trigonal strontium metaniobate in P3̄1m, no. 162 by HSE -> computed bandgap energy 5.39 eV [experiment: SrNb2O6 (P21/c): band gap = 4.18 eV (powder, UV-vis diffuse reflectance absorption edge)]
trigonal CCr₃N₃Nb in P3m1, no. 156 by TPSS -> computed bandgap energy 0.00 eV
tetragonal Cr₂Mn₃V in P4/mmm, no. 123 by optB88-vdW -> computed bandgap energy 0.00 eV
tetragonal Al₄Co₅NiTa₂ in I4/mmm, no. 139 by rev-vdW-DF2 -> computed bandgap energy 0.00 eV
BeCaO2 in I-42d, +1.5% biaxial strain in the (001) plane by DD-PBE0 -> computed bandgap energy 7.46 eV
TiMo6 in Fmmm by r²SCAN -> computed bandgap energy 0.00 eV
orthorhombic AsGa₆N₃P₂ in Pmm2, no. 25 by r2SCAN+D4 -> computed bandgap energy 0.00 eV
trigonal NbS₄Ta in P3̄m1, no. 164, ε_biax = -2% in the (0001) plane by HSE06+D3(BJ) -> computed bandgap energy 0.00 eV